Yb3AuIn3Ge2 (P-62m): calculated and measured properties

Band gap. Calculations give 0.00 eV with hybrid DFT (HSE06), 0.00 eV with DFT (r2SCAN) and 0.00 eV with DFT-PBEsol. Measurements give 0 eV (metallic, no gap).